At the r2SCAN meta-GGA level, Mo$_{2}$O$_{3}$ (R-3c) shows a bulk modulus of 294 GPa. According to G0W0@r2SCAN (with r2SCAN's spin-orbit coupling added), PbGa$_{2}$GeS$_{6}$ (Fdd2) has a calculated smallest direct gap from G0W0 with spin-orbit coupling of 2.78 eV and a calculated minimum direct gap minus fundamental gap from G0W0 with spin-orbit coupling of 0.00 eV. According to r2SCAN meta-GGA, Sr$_{2}$BN$_{2}$Br (R-3m) has a modulus of rigidity of 17.5 GPa and a modulus of elasticity in tension of 47 GPa. At the r2SCAN+U level, Cu$_{4}$Mo$_{5}$O$_{17}$ (P-1) shows a mass density of 5.26 g cm⁻³ and an energy above the lowest-energy combination of other phases of 16 meV/atom. At the r2SCAN meta-GGA level, YPt2 (Imma) shows a formation energy per atom of -1.1 eV per atom. At the r2SCAN+rVV10 level, RbAg$_{2}$Br$_{3}$ (Cmcm) shows a bulk modulus of 17 GPa. According to PBEsol+DMFT at 600 K with a fixed double counting, paramagnetic, TiTe$_{4}$ (P4/mcc) has a DMFT spectral gap in the paramagnetic state of 0.0 eV, a mass enhancement m*/m from DFT+DMFT of 1.11, a Sommerfeld coefficient γ per formula unit from DMFT of 4.4 mJ/(mol K²), an instantaneous local moment from dynamical mean-field theory of 1.606 Bohr magnetons and a local magnetic moment at long times in dynamical mean-field theory of 0.11 Bohr magnetons. At the r2SCAN meta-GGA level, the (107) surface of NbP (I4$_{1}$md) shows a surface energy γ of 2.4 J/m². According to r2SCAN+rVV10, Cs$_{3}$ScF$_{6}$ (P2$_{1}$/c) (NM calculation) has a mass density of 4.31 g cm⁻³ and a cohesive energy (E$_{coh}$) of 4.76 eV per atom. At the r2SCAN meta-GGA level, GaF3 (R-3c) shows a mass density of 4.57 g cm⁻³, an energy above the lowest-energy combination of other phases of -1028 meV/atom and a cohesive energy (E$_{coh}$) of 4.27 eV per atom. As measured, it has a density of 4.47 g/cm³ (trigonal, heated in F2 at 630 C) and a cohesive energy of 4.35 eV per atom (heats of formation). According to r2SCAN meta-GGA, PbGa2O4 (Ama2) has a mass density of 6.43 g cm⁻³, an energy above the lowest-energy combination of other phases of 1 meV/atom and a cohesive energy (E$_{coh}$) of 4.68 eV per atom. According to r2SCAN+rVV10, 2H-NbS$_{2}$ has a formation energy per atom of -1.2 eV per atom. Experiment gives NbS2 (phase not stated) a formation enthalpy of -356 kJ/mol (298.15 K). According to OFR2, rock-salt TiC (Fm-3m) has a formation energy per atom of -1.0 eV per atom. Experimentally, it has a formation enthalpy of -184.5 kJ/mol, or -0.9561 eV/atom (298 K). According to r2SCAN+rVV10, the (112) surface of TiVP (Pnma) has a work function of 4.1 eV. According to r2SCAN meta-GGA, Na$_{4}$GeO$_{4}$ (P-1) (metal: Na, role: anode) has a specific capacity for sodium down to 0.05 V of 0 mAh/g. According to PBE0, Sr$_{5}$(BO$_{3}$)$_{3}$Br (C222$_{1}$) has a calculated bandgap energy of 6.3 eV. According to r2SCAN meta-GGA, Mg$_{2}$AsN$_{3}$ (Cmc2$_{1}$) has a modulus of rigidity of 77 GPa and a modulus of elasticity in tension of 196 GPa. According to r2SCAN meta-GGA, the (310) surface of Bi2O2(SO4) (C2/c) has a surface energy γ of 0.5 J/m². At the r2SCAN meta-GGA level, Ca$_{2}$SiB$_{2}$O$_{7}$ (P-42$_{1}$m) shows a V/N of 10 A^3/atom. When Ca2SiB2O7 (P-421m) is measured, the volume is 10.19 Å³/atom (diffraction). At the r2SCAN meta-GGA level, Sc$_{8}$As$_{4}$Se$_{3}$ (C2/m) shows a net spin moment of 0.0 μ_B/atom. At the r2SCAN meta-GGA level, B2 VMn shows a maximum local magnetic moment of 2.62 Bohr magnetons, a saturation magnetic polarisation J$_{s}$ of 0.09 T and an abs((N_↑ − N_↓)/(N_↑ + N_↓)) at E$_{F}$ of 6 %. According to optB86b-vdW, BaHg (Pm-3m) has a net spin moment of 0.0 μ_B/atom. According to r2SCAN+rVV10, Ba2ZnSe3 (Pnma) has a V/N of 30 A^3/atom. At the r2SCAN meta-GGA level, Ba$_{2}$Zn(PO$_{4}$)$_{2}$ (C2/m) shows a mass density of 4.18 g cm⁻³, an energy above the lowest-energy combination of other phases of 37 meV/atom and a cohesive energy (E$_{coh}$) of 5.49 eV per atom.